## Ir2NbVO8 (iridium niobium vanadium oxide) in Pmmm
PET-OMat-S (machine-learned potential) results
bulk modulus B0: 227 GPa

## Ta2Mo9 in C2/m
PET-OMat-S (machine-learned potential) results
bulk modulus B0: 241 GPa

## fcc titanium
PBEsol results
bulk modulus B0: 115 GPa
observed: Ti (P63/mmc): bulk modulus = 109.4 GPa (isothermal, piston-cylinder compression)

## intermetallic Ti4RuAu in P4/mmm
PET-OMat-S (machine-learned potential) results
bulk modulus B0: 139 GPa

## intermetallic ZrRuCoGa in F-43m
PBEsol results
bulk modulus B0: 201 GPa

## La2FeRhO6 (lanthanum iron rhodium oxide) in R-3
SevenNet-l3i5 (machine-learned potential) results
bulk modulus B0: 149 GPa

## CsPdO6I in P312
PBEsol results
bulk modulus B0: 54 GPa

## COTe in R3m
HSE06+D3 results
bulk modulus B0: 4 GPa

## La4AlSbSe2 in P2/m
r2SCAN results
bulk modulus B0: 57 GPa

## TiWSi4 in P4/nmm
MACE-MPA-0 (machine-learned potential) results
bulk modulus B0: 188 GPa

## CuCo2CrO4 (copper cobalt chromium oxide) in C2/m
PET-OMat-S (machine-learned potential) results
bulk modulus B0: 156 GPa

## intermetallic Pd5AuSn4 in Immm
MACE-MPA-0 (machine-learned potential) results
bulk modulus B0: 98 GPa

## Cd5Zn3S7Te in Cm
PET-OMat-S (machine-learned potential) results
bulk modulus B0: 54 GPa

## HfZrTi2Mn2Ru2 in P-4m2
PBEsol results
bulk modulus B0: 195 GPa

## LaY2Ni4Zn2 in C2/m
MACE-MPA-0 (machine-learned potential) results
bulk modulus B0: 82 GPa

## Li in Im-3m
PBEsol results
bulk modulus B0: 13 GPa
observed: bulk modulus = 11.1 GPa (polycrystal, 295 K, ultrasonic pulse-echo)

## pyrite-type iridium disulphide
PET-MAD-S 1.6 (machine-learned potential) results
bulk modulus B0: 145 GPa

## Cr2TaWN4 (chromium tantalum tungsten nitride) in P3
PET-OMat-S (machine-learned potential) results
bulk modulus B0: 184 GPa

## intermetallic Pt5Pd in P4/mmm
PBEsol results
bulk modulus B0: 275 GPa

## intermetallic NiIr2Cu3 in Pmmm
PBEsol results
bulk modulus B0: 237 GPa

## LiPd2Sb (lithium palladium antimonide) in Fm-3m, on the lattice of YPd2Sb
MACE-MPA-0 (machine-learned potential) results
bulk modulus B0: 32 GPa

## intermetallic Eu4PdCuZn2 in P-6m2
r2SCAN+D3(BJ) results
bulk modulus B0: 29 GPa

## SrCu3O4 (strontium copper oxide) in P4/mmm
MACE-MPA-0 (machine-learned potential) results
bulk modulus B0: 77 GPa

## pentavanadium trisilicide in I4/mcm
r2SCAN results
bulk modulus B0: 208 GPa

## intermetallic Nb2Ti3Mo4 in P-3m1
r2SCAN results
bulk modulus B0: 183 GPa

## intermetallic PdAg4Zn4 in I4/mmm
r2SCAN results
bulk modulus B0: 113 GPa

## intermetallic MnFe5Pt6 in Cmmm, on the lattice of MnFe5Ni6
r2SCAN results
remark: doubtful
bulk modulus B0: 517 GPa

## ordered In0.2Sc0.8N in I4/m
r2SCAN results
bulk modulus B0: 206 GPa

## intermetallic Ru2Co2Ni in I4mm
r2SCAN results
remark: doubtful
bulk modulus B0: 217 GPa

## Mn2Co3Ge (manganese cobalt germanide) in P-3m1
MACE-MPA-0 (machine-learned potential) results
bulk modulus B0: 188 GPa

## SiGe8C in R3m
MACE-MPA-0 (machine-learned potential) results
bulk modulus B0: 68 GPa

## intermetallic Ir2HgGa in Fm-3m
PET-MAD-S 1.6 (machine-learned potential) results
bulk modulus B0: 198 GPa